crystal; space group; functional; remark; result; measured
monoclinic LaPO₄; -; HSEsol; -; "unit cell dimension a 6.446 angstrom; b-axis length 7.036 angstrom; c 8.211 angstrom; crystallographic angle β 126.27 deg"; a = 6.839, b = 7.075, c = 6.508 Å (monazite, P21/n setting, powder XRD, on the paper's own axes)
PrFe4P12; Im-3; optB86b-vdW; -; unit cell dimension a 7.803 angstrom; a = 7.815 Å (filled skutterudite)
zinc-blende AlP; F-43m; AM05; -; unit cell dimension a 5.479 angstrom; a = 5.45 Å (300 K)
tetragonal CsAuI3 perovskite; I4/mmm; AM05; -; "unit cell dimension a 8.307 angstrom; c 12.337 angstrom"; a = 8.285, c = 12.085 Å (tetragonal distorted perovskite, single crystal, 298 K, single-crystal X-ray diffraction)
KY(TeO₃)₂; Pnma; optB86b-vdW; -; "unit cell dimension a 13.426 angstrom; b-axis length 6.055 angstrom; c 8.431 angstrom"; a = 13.563, b = 5.991, c = 8.56 Å (298 K, diffraction, on the paper's own axes)
CsTmZnTe3; Cmcm; MS2; -; "unit cell dimension a 4.344 angstrom; b-axis length 17.126 angstrom; c 11.481 angstrom"; a = 4.347, b = 16.712, c = 11.516 Å (153 K, diffraction, on the paper's own axes)
BiSbTeSe₂; R3m; B3LYP; it relaxed far from the starting structure; "unit cell dimension a 4.266 angstrom; c 43.291 angstrom"; a = 4.16, c = 29.41 Å (powder XRD of crushed crystals)
Cr₃C₂; Pnma; r²SCAN+D4; -; "unit cell dimension a 5.523 angstrom; b-axis length 2.789 angstrom; c 11.463 angstrom"; a = 5.54, b = 2.833, c = 11.494 Å (diffraction, on the paper's own axes)
antifluorite K₂Te; -; SCAN; -; unit cell dimension a 8.150 angstrom; a = 8.168 Å (antifluorite)
diamond cubic Sn; -; r²SCAN+D3; -; unit cell dimension a 6.535 angstrom; a = 6.491 Å (cubic (FCC lattice))
BeTe; F-43m; r²SCAN; -; unit cell dimension a 5.667 angstrom; a = 5.626 Å (sphalerite, 298 K)
B1 CaSe; -; vdW-DF2; -; unit cell dimension a 6.049 angstrom; a = 5.91 Å (host lattice for dilute Eu2+ doping)
delafossite CoPdO2; R-3m; optB88-vdW; -; "unit cell dimension a 2.852 angstrom; c 17.855 angstrom"; a = 2.83, c = 17.73 Å (3R delafossite, 300 K)
CsCl-type RhGa; -; r²SCAN0; -; unit cell dimension a 2.979 angstrom; a = 3.006 Å (B2)
BiCuOSe; P4/nmm; rVV10; -; "unit cell dimension a 3.982 angstrom; c 9.209 angstrom"; a = 3.921, c = 8.913 Å (298 K)
CoPt₃; Pm-3m; LAK; -; unit cell dimension a 3.936 angstrom; a = 3.84 Å (L1_2)